Computed values

At the GGA-PBEsol level, a wurtzite GaN(10-10) slab (13.8 Å thin film) shows an electron affinity of 4.1 eV. As measured, it has an electron affinity of 4.06 eV ((10-10) face, scanning tunnelling spectroscopy in vacuum).
At the HSE06@PBE level, a h-MgO(11-20) slab [P6_3/mmc] (5.2 Å thin film) shows an electron affinity of 2.1 eV. In the lab, MgO (Fm-3m) shows an electron affinity of 1 eV.
At the GGA-PBE level, an AlGaO3(11-20) slab [R3c] (4.9 Å thin film) shows an electron affinity of 4.8 eV.
At the GGA-PBEsol level, a PbS2Sn(110) slab [P4/mmm] (5.8 Å thin film) shows an electron affinity of 3.0 eV.
At the HSE06@PBE level, a sheet of ordered InSe0.75S0.25 [Cm] (2L) (remark: doubtful) shows an electron affinity of 4.3 eV.
At the LDA+U level, the (001) surface of TiO2-II [Pbcn] (9.8 Å film) shows an electron affinity of 4.3 eV. In experiments on TiO2 (rutile, P42/mnm), the electron affinity is 3.9 eV (approximate).
At the PBE+D3(BJ) level, a sheet of AlCl3 [C2/m] (3 layers) shows an electron affinity of 2.6 eV.
At the GGA-PBE level, an ordered GaAs0.2Sb0.8(100) slab [Imm2] (4.3 Å thin film) shows an electron affinity of 3.9 eV.
At the PBE+D3(BJ) level, a KSb2(010) slab [C2/m] (8.4 Å thin film) shows an electron affinity of 3.5 eV.
According to GGA-PBEsol, a sheet of LiCuHf2Se5 [Cmcm] (1 layer) has an electron affinity of 4.3 eV.
According to r²SCAN, Fe on the Cr site in a sheet of CrSiTe3 (1/6 substitution) has an electron affinity of 4.6 eV.
At the GGA-PBEsol level, the (100) surface of YScInN3 [C2/m] (9.8 Å film) shows an electron affinity of 2.5 eV.
According to r²SCAN+rVV10, a B1 PbTe(110) slab (9.1 Å thin film) has an electron affinity of 3.8 eV. Experiment gives PbTe (Fm-3m) an electron affinity of 4.7 eV.
At the HSE06@PBE level, a C2Cs2Pd(11-20) slab [P-3m1] (5.7 Å thin film) shows an electron affinity of 0.7 eV.
According to LDA, a Br6Cs2Se(111) slab [Fm-3m] (12.3 Å thin film) has an electron affinity of 4.5 eV.
According to TPSS, an ordered PbS0.5Se0.5(11-20) slab [P3m1] (8.4 Å thin film) has an electron affinity of 3.5 eV.
According to GGA-PBEsol, a sheet of Pb8Se5S3 has an electron affinity of 3.2 eV.
At the GGA-PBE level, a Sb2Se5Sn2(010) slab [Cm] (5.9 Å thin film) shows an electron affinity of 3.6 eV.
According to HSEsol, a sheet of 1T-Se2Sn [P-3m1] (4L) has an electron affinity of 5.3 eV. In experiments on Se2Sn (P-3m1), the electron affinity is 5.18 eV (n-type).
According to GGA-PBEsol, a GeHfO4(100) slab [Cmmm] (9.7 Å thin film) has an electron affinity of 6.9 eV.
According to revPBE+D3(BJ), an ordered Ga0.5Al0.5P(010) slab [Pmc2_1] (13.3 Å thin film) has an electron affinity of 3.7 eV.
At the HSE06@PBE level, a sheet of AlB5N6 [Cm] (1-layer slab) (remark: doubtful) shows an electron affinity of 1.7 eV.
According to GGA-PBE, the (11-20) surface of Mg3SSeTe [P3m1] (10.6 Å film) has an electron affinity of 3.3 eV.
According to PW91, an ordered Ba0.5Ca0.5F2(11-20) slab [R-3m] (6.2 Å thin film) has an electron affinity of 1.1 eV.